[optB88-vdW] hexagonal BaMo3Te3 (#176): V/N = 27.1 Å^3/atom
[r2SCAN meta-GGA] tetragonal CdTe (#136): V/N = 37.1 Å^3/atom; vs expt.: CdTe (F-43m): volume = 34.01 Å³/atom (diffraction)
[DFT (PBEsol)] tetragonal Pb2Cl5F (#107): V/N = 34.1 Å^3/atom
[MACE-MPA-0 (machine-learned potential)] tetragonal Sc4AsSe4 (#87): V/N = 22.5 Å^3/atom
[HSE06 hybrid DFT] monoclinic Ba3Sr3Ir3Al2Ga (#8): V/N = 35.1 Å^3/atom
[MACE-MPA-0 (machine-learned potential)] orthorhombic Zr7TaCo2Ni2 (#35): V/N = 18.1 Å^3/atom
[MACE-MPA-0 (machine-learned potential)] Mg2ScZn (I4/mmm): V/N = 20.6 Å^3/atom
[HSE12s] FePt2Ni (C2/m) (remark: doubtful: the cell isn't fully relaxed): V/N = 14.4 Å^3/atom